Simulation summary

monoclinic ordered Cd0.75Zn0.25Se (space group Cm)
functional: HSE06@PBE
calculated bandgap: 1.56 eV

orthorhombic Pt5NiGe3Si (space group Amm2), -1% strain applied along the [100] axis
functional: DFT-PBEsol
mean atomic volume: 15.2 Å³/atom

defect chalcopyrite zinc indium telluride, (001) biaxial strain, ε = +0.8%
functional: DFT-PBE
mean atomic volume: 35.5 Å³/atom

monoclinic CrPtS4 (space group P2/m), -0.75% strain applied along the [001] axis
functional: DFT-PBE
calculated bandgap: 0.00 eV

orthorhombic Pt3Zn5 (space group Pmm2), biaxially strained by +1.5% in the (001) plane, cell otherwise fixed
functional: optB88-vdW
electronic DOS in a window of about ±0.2 eV centered on the Fermi energy: 0.342 states/eV per atom

NbP (space group Fm-3m)
functional: PET-MAD-S 1.6 (machine-learned potential)
ΔH_f: -0.65 eV/atom

monoclinic ScRh6C2Se2 (space group Pm)
functional: PET-OMAD-S (machine-learned potential)
ΔH_f: -0.17 eV/atom

WMoTe4 (space group P-3m1), +1.6% biaxial strain in the (0001) plane
functional: DFT-PBEsol
hole effective mass (harmonic mean over directions): 1.184 mₑ

orthorhombic ordered Ge0.8Si0.2 (space group Imma), (010) biaxial strain, ε = -1.5%
functional: GFN1-xTB (tight binding)
energy difference ΔE with respect to the unstrained lattice: 4.558 meV atom⁻¹
avg. in-plane stress (+ = tension): -2.003 GPa

ZrTi2GeO8 (space group P2), -1.5% uniaxial strain along [010]
functional: DFT-PBEsol
electron effective mass m*: 1.06 mₑ

orthorhombic Ta2Se5 (space group Pmmn)
functional: DFT-PBEsol
theoretical density: 5.789 g cm⁻³
average nearest-neighbor distance: 2.381 angstrom
cell length a: 4.751 angstrom
lattice constant b: 15.28 angstrom
lattice parameter c: 5.982 angstrom
average Se-site bond length (first coordination sphere): 2.688 angstrom

monoclinic ordered Al2S1.5Se1.5 (space group P2/m)
functional: PBE+D3(BJ)
cell length a: 6.158 angstrom
lattice constant b: 3.557 angstrom
lattice parameter c: 9.011 angstrom
theoretical density: 3.710 g cm⁻³
average nearest-neighbor distance: 2.399 angstrom
β angle of the conventional unit cell: 90.67 °

tetragonal Ba2RuNbO6 (space group P4/mmm), +3% strain applied along the [110] axis
functional: LAK
electronic DOS in a window of about ±0.2 eV centered on the Fermi energy: 0.209 states/eV per atom
spin polarisation near the Fermi level: -82.06 %
highest spin magnetic moment among all atomic sites: 0.836 μB

thortveitite-type magnesium pyroarsenate, +2% strain applied along the [100] axis
functional: DFT-PBE
remark: doubtful
hole effective mass (harmonic mean over directions): 2.750 mₑ

monoclinic HfTi2NiSi4 (space group Pm), (100) biaxial strain, ε = +1.5%
functional: DFT-r2SCAN
maximum first-shell bond length around titanium: 2.772 angstrom
lattice strain perpendicular to the (100) planes: -1.166 %

Ta2Ag (space group P-3m1)
functional: DFT (LDA)
ΔH_f: 0.35 eV/atom

orthorhombic NbW2Mo3 (space group Cmm2), (010) biaxial strain, ε = +3%
functional: DFT-PBE
electronic DOS in a window of about ±0.2 eV centered on the Fermi energy: 0.538 states/eV per atom
energy difference ΔE with respect to the unstrained lattice: 35.32 meV atom⁻¹
avg. in-plane stress (+ = tension): 10.92 GPa

monoclinic ordered Mg0.5Zn0.5Cl2 (space group C2/m), (100) biaxial strain, ε = +0.8%
functional: PBEsol+D3
remark: doubtful
hole effective mass (harmonic mean over directions): 1.024 mₑ

hexagonal TiMoS2Te2 (space group P-6m2), (0001) biaxial strain, ε = +0.5%
functional: rev-vdW-DF2
cell length a: 3.324 angstrom
lattice parameter c: 13.55 angstrom
theoretical density: 5.929 g cm⁻³
average nearest-neighbor distance: 2.610 angstrom
shortest Te–neighbor distance in the first coordination shell: 2.773 angstrom
maximum first-shell bond length around tellurium: 2.773 angstrom

trigonal ordered Hg0.25Zn0.75S (space group P3m1), (0001) biaxial strain, ε = -0.75%
functional: mBJ
electron effective mass m*: 0.28 mₑ

tetragonal yttrium oxychloride, at the lattice parameters of PrOCl
functional: DFT-PBEsol
bulk elastic modulus: 31 GPa

Fe4CoPt3 (space group I4/mmm), +2.4% biaxial strain in the (001) plane
functional: DFT-r2SCAN
electronic DOS in a window of about ±0.2 eV centered on the Fermi energy: 0.817 states/eV per atom
spin polarisation near the Fermi level: -70.53 %
highest spin magnetic moment among all atomic sites: 3.238 μB

hexagonal In4O4SeS (space group P-6m2), (0001) biaxial strain, ε = +1%
functional: PBE0
calculated smallest valence-to-conduction band gap at the same k-point: 0.753 eV

tetragonal Y2Sc2BN5 (space group I4/mmm)
functional: PET-OMAD-S (machine-learned potential)
lowest zone-center optical phonon frequency (negative if imaginary): -467.6 cm^-1

rhombohedral Al7N4P3 (space group R3m)
functional: DFT-PBEsol
mean atomic volume: 14.1 Å³/atom

TiCu (space group R-3m)
functional: DFT-r2SCAN
remark: doubtful: it includes the strain energy of another functional's geometry
relative energy vs. the P-6m2 polymorph: 1.32 meV atom⁻¹

WTiO4 (space group Cmmm)
functional: DFT-PBE
remark: doubtful: it includes the strain energy of another functional's geometry
ΔH_f: -2.39 eV/atom

tetragonal RbCuMnS2 (space group I-4m2), biaxially strained by -4.5% in the (001) plane, cell otherwise fixed
functional: DFT-PBEsol
magnetization M: 1.00 μB/atom

trigonal ordered Hg0.25Mg0.75S0.5Te0.5 (space group P3m1)
functional: DFT-PBEsol
ΔH_f: -0.85 eV/atom

trigonal Co2NiSi6 (space group P-3m1), external pressure of 4 GPa
functional: DFT-PBEsol
electronic DOS in a window of about ±0.2 eV centered on the Fermi energy: 0.215 states/eV per atom

AuPd4In3 (space group P-6m2)
functional: DFT-PBEsol
cell length a: 2.977 angstrom
lattice parameter c: 18.86 angstrom
theoretical density: 11.09 g cm⁻³
average nearest-neighbor distance: 2.777 angstrom

orthorhombic ordered Zr0.5Ti0.5O2 (space group Cmmm), (100) biaxial strain, ε = -0.8%
functional: DFT-HSE06
calculated smallest valence-to-conduction band gap at the same k-point: 3.819 eV
measured: unstrained Zr0.5Ti0.5O2 (alloy, Pbcn): band gap = 3.65 eV (diffuse reflectance at room temperature)